Simulation summary

[PET-OMAD-S (machine-learned potential)] Ga2ZrScGe2 (space group Amm2): bulk modulus B_0 = 94 GPa
[GGA-PBEsol] Mg2BVO6 (space group R3), F_i⁰ defect, 40-atom host supercell: largest host-atom relaxation distance = 1.708 Å
[r²SCAN] Ga3InN4 (space group Cm): mean bond length at the In site for 4-fold coordination = 2.123 Å
[GGA-PBE] GeZrO4 (0 1 0) (space group P21/m), film 3.7 angstroms in thickness: surface energy σ = 0.55 J/m2
[optB88-vdW] Pt2GeSi (space group Pmn21) (remark: doubtful: it includes the strain energy of another functional's geometry): formation energy = -0.50 eV atom⁻¹
[PBE+D3(BJ)] TaWS2Se2 (space group P3m1), Sb substituting for Se (next to 3 Ta), 12.5% Sb: a = 3.248 Å, unit-cell parameter c = 12.70 Å, average of the 3 shortest interatomic distances from the doping site = 2.947 Å, relative change in mean atomic volume = 0.237 %
[SCAN] Al3PAsSb (space group Cm), neutral O interstitial, 36-atom cell, from the pure elements (remark: doubtful: it includes the strain energy of another functional's geometry): defect formation enthalpy ΔH_f = -2.56 eV
[GGA-PBE] Sc3BiSe2TeS3, two-dimensional crystal (remark: doubtful): ionization potential = 5.97 eV
[WC] ilmenite-type LiNbO3 (space group R-3), neutral Nb interstitial, 40-atom cell: calculated widest gap in the density of states around E_F = 1.860 eV, calculated gap between the highest occupied and lowest unoccupied levels = 0.074 eV [measured: undoped LiNbO3 (R3c): optical gap 3.8 eV (single crystal, onset of fundamental absorption, approximate)]
[GGA-PBEsol] Ni2Al3, (0001)-oriented slab, thickness ~10 Å, Ti replacing the outermost Al atoms: calculated band gap = 0.00 eV
[GGA-PBE] GeFe2O4 (space group Fd-3m), Ag_Ge defect, 1 out of 4 (remark: doubtful): ΔE_sub = 2.43 eV
[GGA-PBEsol] Hg3Li (0001) (space group P63/mmc), film 4.8 angstroms in thickness (remark: doubtful): vacuum work function = 3.98 eV
[HSEsol] silicon dioxide, (001)-oriented slab, ca. 9 Å thick: calculated direct band gap = 5.224 eV
[r²SCAN] actinium nitride (10-10) (space group P63mc), film 11.0 angstroms in thickness: calculated band gap = 0.28 eV
[r2SCAN+D3(BJ)] ZrHf4Se10 (space group C2/m): average volume per atom = 25.2 Å3/atom
[GGA-PBE] BaPI (space group Cc), (010) surface, 5.1 Å film (remark: doubtful: the cells may differ in a second way, such as a distortion that only some of them made, so their differences needn't come from the stated change): conduction band minimum below the vacuum level = 2.65 eV
[GGA-PBE] AlInAsSb (space group R3m), V_Sb⁰ defect, -1.2% biaxial epitaxial strain on (0001) (ordered-phase indexing), 28-atom simulation cell: average nearest-neighbor outward relaxation at the defect site = -0.252 Å, largest host-atom relaxation distance = 0.724 Å
[r²SCAN] PbSn2Mg3S3Se3 (space group Cm) (remark: doubtful: it includes the strain energy of another functional's geometry): formation energy = -0.97 eV atom⁻¹
[BLYP] CuAu2Pt3 (1 0 0) (space group C2/m), film 8.6 angstroms in thickness (remark: doubtful): D(E) averaged from about 0.2 eV below to about 0.2 eV above E_F = 0.656 states/eV per atom
[GGA-PBEsol] Al2PAs (0 1 0) (space group Cm), film 4.0 angstroms in thickness: conduction band minimum below the vacuum level = 3.81 eV
[PET-OMat-S (machine-learned potential)] TiCrP (space group P-62m), (10-10) surface, 16.5 Å film: surface energy σ = 2.36 J/m2
[PW91] hcp elemental silver: average volume per atom = 18.1 Å3/atom [measured: volume 17.81 Å³/atom (diffraction)]
[MACE-MPA-0 (machine-learned potential)] Ga2InSc3N6 (space group Cm), C_N defect (next to 1 Ga and 5 Sc), 1 out of 12: ΔE_sub = 2.82 eV
[LDA] TaScGe2Te2 (space group P4mm): D(E) averaged from about 0.4 eV below to about 0.4 eV above E_F = 0.320 states/eV per atom